crystal  symmetry  case  experimental value  functional  remark  result
4H-SiC  -  uniaxial strain ε = +1% along [11-20]  -  DFT-PBEsol  -  wavenumber of the lowest-lying optical phonon at the Brillouin zone centre (negative if imaginary) 187.2 1/cm
Fe3Co2Pd  P4/mmm  -  -  DFT-PBE  -  crystal density 8.757 g/cm^3; mean nearest-neighbour distance 2.499 Å; lattice parameter a 2.772 Å; lattice parameter c 9.669 Å; avg. NN distance at the Pd site (14 neighbors) 2.813 Å
triclinic SrFe<sub>2</sub>P<sub>4</sub>O<sub>14</sub>  P-1  NM calculation  -  PBEsol0  -  calculated E<sub>g</sub> 0.00 eV
TiTa5Al2C4  P3m1  -2.4% uniaxial strain along [11-20]  -  DFT (LDA)  -  V/N 12.6 Å3/atom
cubic MgTiAgTl  F-43m  -  -  DFT-PBEsol  -  wavenumber of the lowest-lying optical phonon at the Brillouin zone centre (negative if imaginary) 95.60 1/cm
Ta2MoGa  Fm-3m  -  -  DFT-PBEsol  -  V/N 16.3 Å3/atom
In3AlO6  R-3  R3 order with 12% unlike pairs  -  SevenNet-0 (machine-learned potential)  -  transverse elastic wave velocity in the polycrystal 3.034 km s⁻¹; Debye temperature from elastic wave velocities 441.6 K
rhombohedral GeSi<sub>3</sub>  R3m  +3% (0001) biaxial strain  -  GFN1-xTB (tight binding)  -  calculated lowest direct bandgap 0.658 eV
tetragonal Cu<sub>5</sub>FBr<sub>4</sub>  I4/mmm  9 GPa  -  PET-OMat-S (machine-learned potential)  -  V/N 16.8 Å3/atom
hexagonal HfMoP  P-62m  -  -  optB88-vdW  -  electronic density of states at the Fermi level N(E<sub>F</sub>) 0.389 states/eV per atom
cubic Zr<sub>3</sub>Sc  Pm-3m  at the lattice parameters of CeZr<sub>3</sub>  -  DFT-PBE  -  polycrystalline Poisson's ratio ν (Hill average) 0.294; aggregate compressional wave velocity V<sub>P</sub> 4.567 km s⁻¹; transverse elastic wave velocity in the polycrystal 2.465 km s⁻¹; Debye temperature from elastic wave velocities 282.4 K
orthorhombic In<sub>5</sub>P<sub>4</sub>As  Imm2  -  -  PBE+D3(BJ)  -  E<sub>f</sub> -0.22 eV per atom
orthorhombic SnSiO<sub>4</sub>  Cmmm  +0.5% (001) biaxial strain  -  PET-OMAD-S (machine-learned potential)  -  V/N 10.0 Å3/atom
zinc-blende SiGe  F-43m  -  -  PBE+SOC  doubtful: it includes the strain energy of another functional's geometry  E<sub>f</sub> 0.05 eV per atom
monoclinic MgZnZr<sub>2</sub>O<sub>6</sub>  Cm  -  -  MACE-MPA-0 (machine-learned potential)  -  V/N 11.5 Å3/atom
GaAl2As3  Imm2  -  -  DFT-PBEsol  -  wavenumber of the lowest-lying optical phonon at the Brillouin zone centre (negative if imaginary) 79.89 1/cm; mean electronic dielectric constant ε<sub>∞</sub> 10.80
InGaAlAs3  P3m1  -  -  PET-OMat-S (machine-learned potential)  -  C<sub>44</sub> 28.60 GPa
tetragonal BaPbO<sub>2</sub>S  P4/mmm  at the lattice parameters of BaSnO<sub>2</sub>S  -  DFT-PBE  doubtful  near-Fermi-level density of states (DOS, window half-width ≈ 0.2 eV) 0.191 states/eV per atom
6H-ZnS  P63mc  started as P63mc (form 2)  ZnS (16-layer polytype, P63mc): volume 19.78 Å³/atom (diffraction)  DFT-PBE  -  V/N 20.1 Å3/atom
rhombohedral SnSi<sub>7</sub>  R3m  -  -  DFT-PBEsol  -  V/N 21.6 Å3/atom
orthorhombic CaTiAsI  Pmm2  -  -  DFT-PBEsol  -  total magnetic moment per atom 0.50 Bohr magnetons per atom
Cd4S3Se  Pm  -  -  DFT-r2SCAN  without LO-TO splitting  highest-frequency Γ mode without LO–TO splitting 291 1/cm
BaCaSn2O6  P4/mmm  -  -  MACE-MPA-0 (machine-learned potential)  without LO-TO splitting  highest-frequency Γ mode without LO–TO splitting 746 1/cm
Sn<sub>2</sub>SeTe  -  sheet  -  DFT-PBEsol  -  ionization potential 4.03 eV
cubic Mn<sub>3</sub>NiN  Pm-3m  uniaxial strain ε = -1.5% along [001]  -  DFT-PBE  -  near-Fermi-level density of states (DOS, window half-width ≈ 0.2 eV) 1.023 states/eV per atom; DOS spin polarization near E<sub>F</sub> 3.25 %; maximum atom-resolved spin moment 2.233 Bohr magnetons
trigonal YAgV<sub>3</sub>O<sub>8</sub>  P3m1  -  -  PBE+U  -  total magnetic moment per atom 0.23 Bohr magnetons per atom
ZrTiSi2  Pmn21  -4.5% uniaxial strain along [010]  -  TPSS  doubtful: the average over energy may be far from the value at the Fermi level itself, and can even change the other way  near-Fermi-level density of states (DOS, window half-width ≈ 0.2 eV) 0.293 states/eV per atom
cubic HgS<sub>2</sub>  Pa-3  -  -  MACE-MPA-0 (machine-learned potential)  -  wavenumber of the lowest-lying optical phonon at the Brillouin zone centre (negative if imaginary) 26.26 1/cm
trigonal Ga<sub>4</sub>TeSe<sub>3</sub>  P3m1  -  -  SevenNet-l3i5+D3(BJ) (machine-learned potential)  -  C<sub>44</sub> 6.03 GPa; polycrystalline Poisson's ratio ν (Hill average) 0.324
cubic Li<sub>2</sub>AgSn  F-43m  20 GPa  -  RPBE  -  near-Fermi-level density of states (DOS, window half-width ≈ 0.2 eV) 0.205 states/eV per atom; average Fermi velocity 11.85 10⁵ m/s
RhCo3  P-6m2  at 20 GPa  -  DFT-PBEsol  -  total magnetic moment per atom 0.00 Bohr magnetons per atom
orthorhombic Ag<sub>2</sub>CdSiSe<sub>4</sub>  Aem2  -  -  DFT-PBEsol  -  total energy with respect to the I-4-ordered phase 6.349 meV per atom